Calculated properties

CdFe$_2$S$_4$ (P$\bar{4}$2$_1$m, #113) by r2SCAN -> enthalpy of formation -0.5 eV per atom
C15 HfMo$_2$ by PBE -> enthalpy of formation -0.2 eV per atom; vs measured: formation enthalpy -19.2 kJ/mol (powder, high-temperature direct synthesis calorimetry)
CaGeO3 perovskite (Pnma) by r2SCAN -> ρ$_{calc}$ 5.15 g/cm^3, E$_{hull}$ (compound itself excluded from the hull) 65 meV/atom, atomisation energy per atom 5.37 eV per atom; vs measured: density 5.17 g/cm³ (perovskite)
BBaH$_2$P (Pnma, #62) by a learned potential, on a structure that the potential relaxed and DFT didn't -> V$_{MLIP}$ (MLIP-relaxed geometry, not DFT-relaxed) 17.69 A^3/atom, formation energy from a machine-learning potential on its own relaxed structure without DFT relaxation -0.528 eV per atom, machine-learned force field energy above the hull of competing phases (MLFF-optimised geometry, not optimised by DFT) 143 meV/atom